Calculated properties

We ran EAM (force field) on Ni6PtCo2Cu5 (space group Cm) and found that its volume is 11 Å³ per atom.
We ran GGA-PBEsol on MnMoV4Nb2 (space group Cmmm) and found that its volume is 14 Å³ per atom.
We ran HSE on cubic barium zirconate (space group Pm-3m) and found that its volume is 15 Å³ per atom. In experiments on BaZrO3 (Pm-3m), the volume is 14.73 Å³/atom (diffraction).
We ran r²SCAN on ZrHfGe2 (space group Pmc2_1) and found that its volume is 18 Å³ per atom.
When Sc3SbTe2 (space group C2/c) is calculated with r²SCAN, the volume is 26 Å³ per atom.
When PdFe5 (space group P2/m) is calculated with EAM (force field), the volume is 12 Å³ per atom.
We ran HSE on MgBaS2 (space group Pmmn) and found that its volume is 25 Å³ per atom.
When Ta3Mo2Rh (space group Cmmm) is calculated with PET-OMAD-S (machine-learned potential), the volume is 16 Å³ per atom.
When PtMoTiTa (space group I4/mmm) is calculated with GGA-PBEsol, the volume is 16 Å³ per atom.
We ran r²SCAN+SOC on SnNb2 (space group I4/mmm) and found that its volume is 19 Å³ per atom.
We ran GGA-PBEsol on CaPtZn3 (space group Cmcm) and found that its volume is 18 Å³ per atom.
We ran PET-OMat-S (machine-learned potential) on lanthanum indate (space group P2_1/m) and found that its volume is 17 Å³ per atom. In the lab, LaInO3 (Pnma) shows a volume of 13.97 Å³/atom (295 K, diffraction).
We ran SevenNet-l3i5 (machine-learned potential) on L10 NiCo (space group P4/mmm) and found that its volume is 11 Å³ per atom.
When PtLaGe3 (space group P2/m) is calculated with MACE-MPA-0 (machine-learned potential), the volume is 21 Å³ per atom.
We ran r²SCAN on Ni5Pt4Ir (space group P4/mmm) and found that its volume is 13 Å³ per atom.
We ran GGA-PBEsol on AlScN2 (space group P4/nmm) and found that its volume is 10 Å³ per atom.
We ran r²SCAN+D3(BJ) on Mn2NbS6 (space group C2/m) and found that its volume is 18 Å³ per atom.
When Y2Ag2Te3S (space group Cm) is calculated with GGA-PBEsol, the volume is 26 Å³ per atom.
When Sc3RhGaAl2Sn2 (space group Amm2) is calculated with HSE, the volume is 19 Å³ per atom.
We ran EAM (force field) on CuAu2 (space group I4/mmm) and found that its volume is 15 Å³ per atom.
When AlRhFeHf (space group F-43m) is calculated with SevenNet-l3i5 (machine-learned potential), the volume is 15 Å³ per atom.
When TiTaNi2Al2Si2 (space group Pmm2) is calculated with MACE-MPA-0 (machine-learned potential), the volume is 14 Å³ per atom.
When NiIrCaP2 (space group I-4m2) is calculated with r²SCAN+rVV10, the volume is 15 Å³ per atom.
We ran PET-MAD-S 1.6 (machine-learned potential) on Ca3Ag6Sn4Si2 (space group C2/m) and found that its volume is 23 Å³ per atom.